Simulation summary

| Compound | Space group | Case | Method | Remark | Result | observed |
|---|---|---|---|---|---|---|
| SnS2 | I4_1/amd | Re at the Sn position, 1 in 8 | HSEsol | - | calculated widest gap near the Fermi level 1.043 eV; calculated gap between filled and empty levels 1.043 eV; net spin moment of the cell 3 μB; largest spin moment on one atom 1.885 μB | undoped SnS2 (berndtite, P-3m1): band gap 2.1 eV |
| MoNb4 | I4/m, no. 87 | (101) facet, 8.8-Å-thick slab | DFT (r2SCAN) | - | surface energy 2.76 J/m² | - |
| BaCuN | P42/mmc | Zn substituting for Cu, 1 in 8 | DFT (r2SCAN) | - | lattice constant a 3.779 Å; lattice constant c 8.260 Å; mean distance from the doped site to its 2 nearest neighbours 1.870 Å; change in volume per atom 0.884 % | - |
| IrCuIn4 | Fmmm | neutral In-on-Ir antisite, 24-atom cell | AM05 | - | density of states within about 0.4 eV of the Fermi level 0.449 states/eV per atom | - |
| Al6Ni3PtCo2 | P2/m, no. 10 | (100) facet, 6.1-Å-thick slab | r²SCAN+rVV10 | doubtful: it includes the strain energy of another functional's geometry | surface energy 2.22 J/m² | - |
| La2YRh4Sb3 | P-4m2 | - | DFT (r2SCAN) | - | lattice constant a 4.421 Å; lattice constant c 11.38 Å | - |
| L12 FeNi3 | Pm-3m, no. 221 | Pd_Ni, sublattice concentration 1/24 | DFT (r2SCAN) | - | substitution energy 0.25 eV | - |
| PdZrAs | P31m, no. 157 | - | BLYP | doubtful: the average over energy may be far from the value at the Fermi level itself, and can even change the other way | density of states within about 0.4 eV of the Fermi level 0.607 states/eV per atom | - |
| Y2PTe | R3m, no. 160 | - | DFT (r2SCAN) | - | formation energy -1.78 eV per atom | - |
| Zr2Ti2CrN5 | I4mm | neutral Ti vacancy (site 1 of 2), 50-atom cell, from the pure elements | r²SCAN+rVV10 | not the ground state | formation energy 3.53 eV | - |
| Ti2WTa2C5 | R3m | neutral C interstitial, 40-atom cell, from the pure elements | PET-OMat-S (machine-learned potential) | - | formation energy 5.36 eV | - |
| Zn2HgTe3 | Cc, no. 9 | - | DFT (r2SCAN) | - | hole mass (harmonic mean over directions) 0.162 m_e | - |
| Cu2NiMg4 | R-3m, no. 166 | neutral Mg_Ni, 28-atom host supercell, chemical potentials taken from the elemental phases | DFT-LDA | doubtful: it includes the strain energy of another functional's geometry | formation energy 0.31 eV | - |
| Zn2BeSe2Te | P3m1, no. 156 | (11-20) facet, 9.9-Å-thick slab | DFT (PBEsol) | - | electron affinity 3.61 eV | - |
| CsK2ScP2O8 | P-3m1 | Sr substituting for K, 1 in 4 | DD-r²SCANH | doubtful: the k-mesh, or the interpolation on it, may be too coarse | calculated gap between filled and empty levels 0.353 eV | - |
| BiRuPb2O6 | P21/c, no. 14 | - | DFT (r2SCAN) | not the ground state | formation energy -1.17 eV per atom | - |
| Ti2Se | C2/m, no. 12 | - | SevenNet-0 (machine-learned potential) | - | volume 18.1 Å³ per atom | Ti2Se (Pnnm): volume 16.46 Å³/atom (diffraction) |
| Sr2IrGaO6 | C2/m | neutral O interstitial, 30-atom cell, from the pure elements | MACE-MPA-0 (machine-learned potential) | - | formation energy 1.14 eV | - |
| AuCoLa2C | P4/mmm, no. 123 | - | mBEEF | - | volume 20.6 Å³ per atom | - |
| Zr3GeN2 | P63/mmc, no. 194 | neutral Vac_Ge, 36-atom host supercell, chemical potentials taken from the elemental phases | MACE-MPA-0 (machine-learned potential) | - | formation energy 1.58 eV | - |
| cubic double perovskite strontium aluminum niobate | - | Co_Nb, sublattice concentration 1/4 | DFT (r2SCAN) | doubtful | substitution energy 9.06 eV | - |
| PdPt3Ca2Ge4 | P-4m2, no. 115 | neutral Pd_Pt (4-fold site), 30-atom simulation cell | DFT (r2SCAN) | - | density of states within about 0.4 eV of the Fermi level 0.427 states/eV per atom | - |
| W3MoTa4N4 | I4mm, no. 107 | - | DFT (r2SCAN) | - | density of states within about 0.4 eV of the Fermi level 0.224 states/eV per atom; energy of mixing from TaMoN and TaWN in the P4/nmm structure -0.769 meV/atom | - |
| Al5Ni2Co2Rh | P4/mmm, no. 123 | - | DFT (PBEsol) | - | density of states within about 0.2 eV of the Fermi level 0.494 states/eV per atom; spin polarisation near the Fermi level 4.83 %; largest spin moment on one atom 0.134 μB | - |
| CePdAl3 | I4mm | (100) surface, 8.5 Å film | r²SCAN+D3(BJ) | - | work function 4.07 eV | - |
| Sn2PtS3Se3 | P3m1 | Ga substituting for Sn (site 1 of 2), 12.5% Ga | HSE06+D3(BJ) | - | calculated gap between filled and empty levels 0.000 eV | - |
| Zr2Mg3 | R-3m, no. 166 | - | DFT (PBEsol) | - | volume 22.7 Å³ per atom | - |
| ZrRhCuSi2 | I-4m2 | (100) surface, 7.5 Å film | r²SCAN+SOC | - | work function 4.45 eV | - |
| MnZn2N3 | Cmc21 | - | DFT (PBEsol) | not the ground state | density of states within about 0.4 eV of the Fermi level 0.337 states/eV per atom; spin polarisation near the Fermi level -20.83 %; largest spin moment on one atom 1.381 μB | - |
| GaRhZr | P-62m, no. 189 | Sc_Zr, Sc doping level: 11.1% | HSEsol | doubtful: the cells may differ in a second way, such as a distortion that only some of them made, so their differences needn't come from the stated change | density of states within about 0.4 eV of the Fermi level 0.425 states/eV per atom | - |
| Fe5B2Si | I4/mcm, no. 140 | Co_Fe (3-fold site), sublattice concentration 1/20 | DFT (r2SCAN) | - | density of states within about 0.4 eV of the Fermi level 0.544 states/eV per atom; spin polarisation near the Fermi level -42.21 %; net spin moment of the cell 43.42 μB; largest spin moment on one atom 2.611 μB | - |
| D022 niobium trialuminide | - | Ru_Nb, sublattice concentration 1/9 | DFT (r2SCAN) | - | lattice constant a 3.829 Å; lattice constant c 8.490 Å; mean distance from the doped site to its 12 nearest neighbours 2.784 Å; change in volume per atom -0.962 % | - |